Calculated properties

We ran r²SCAN on CsFeS2 (Immm) and found that its longest distance from S to its first shell of neighbours is 2.239 Å.
We ran SevenNet-l3i5 (machine-learned potential) on TiPb3O6 (P4/mmm) and found that its lowest optical phonon at the zone centre (negative if imaginary) is -257.6 cm⁻¹.
We ran GFN1-xTB (tight binding) on GeSi5 (P3m1) and found that its volume is 22.3 Å³ per atom.
When Ba2LaTaO6 (R-3) (ε_biax = -1% in the (0001) plane) is calculated with PET-OMat-S (machine-learned potential), the volume is 16.4 Å³ per atom.
When dyscrasite (Ag3Sb) (Pmm2) (ε_biax = +1% in the (001) plane) is calculated with PET-OMAD-S (machine-learned potential), the volume is 19.0 Å³ per atom. In the lab, unstrained Ag3Sb (Pmm2) shows a volume of 18.93 Å³/atom (diffraction).
When ordered Cd0.5Zn0.5WO4 (P2) (under biaxial strain of +3% in the (010) plane, other dimensions fixed) is calculated with HSE06@PBE, the computed smallest direct gap is 4.764 eV.
When Cu2AsBr (P3m1) (-3% axial strain in the [11-20] direction) is calculated with GGA-PBEsol, the mean transverse strain is 1.209 %.
We ran GGA-PBE on Ni3AgIn6 (P3m1) (ε_biax = -3.6% in the (11-20) plane) and found that its density of states within about 0.2 eV of the Fermi level is 0.273 states/eV per atom.
When K5LiSe3 (P-62m) is calculated with SevenNet-l3i5 (machine-learned potential), the energy of formation is -1.03 eV per atom.
We ran r²SCAN on vacancy-ordered double perovskite cesium chlorostannate and found that its volume is 31.7 Å³ per atom. As measured, it has a volume of 30.77 Å³/atom (diffraction).
We ran GGA-PBEsol on Ta2WMo2 (Fmmm) (+0.8% axial strain in the [001] direction) and found that its density of states within about 0.2 eV of the Fermi level is 0.551 states/eV per atom, its energy relative to the unstrained cell is 0.832 meV/atom and its uniaxial stress, positive in tension is 2.022 GPa.
We ran GGA-PBE on NiCr2Se4 (Fd-3m) (-1.5% uniaxial strain along [001]) (remark: doubtful) and found that its density is 5.838 g/cm³, its mean distance to the nearest neighbour is 2.380 Å, its shortest distance from Ni to its first shell of neighbours is 2.328 Å, its longest distance from Ni to its first shell of neighbours is 2.328 Å and its mean transverse strain is 0.577 %.